lanthanum yttrium oxide LaYO$_3$ (P3m1, trigonal), +1% isotropic strain within the (0001) plane by PBEsol → static dielectric constant 22.8; vs lab value: LaYO3 (Pnma): static permittivity 29 (film, La2O3 and Y2O3 combined 1:1)
cubic SnP, uniaxial strain ∥ [001]: +4.5%, transverse dimensions constant by PET-MAD-S 1.6 (machine-learned potential) → energy relative to the unstrained cell 17.25 meV/atom, uniaxial stress, positive in tension 5.511 GPa
vanadium tantalum oxide VTaO$_4$ (I4$_1$md, tetragonal) by BLYP → density of states within about 0.4 eV of the Fermi level 0.352 states/eV per atom, spin polarisation near the Fermi level 99.68 %, largest spin moment on one atom 1.475 μB
ZrGeSiO$_6$ (P2, monoclinic) by rigid-ion Morse (force field) → lowest optical phonon at the zone centre (negative if imaginary) -39.01 cm⁻¹
InAuSe (Cmme) by PBE → volume 34.8 Å³/atom
SbSBr (Pnma) by PBE+D3(BJ) → lattice constant a 8.182 Å, lattice constant b 3.929 Å, lattice constant c 9.725 Å, density 4.965 g/cm³, mean distance to the nearest neighbour 2.656 Å; vs lab value: a = 8.2, b = 3.95, c = 9.7 Å (diffraction, on the paper's own axes), density 4.94 g/cm³ (298 K, X-ray)
manganese zinc sulfide Mn$_2$ZnS$_3$ (Immm, orthorhombic), uniaxial strain ε = +1.5% along [001] by HSEsol (remark: not the ground state) → largest spin moment on one atom 4.360 μB
CsAu3O2 (P-3m1), -0.75% biaxial strain in the (10-10) plane by PBE (remark: doubtful) → mean electron effective mass 1.78 m_e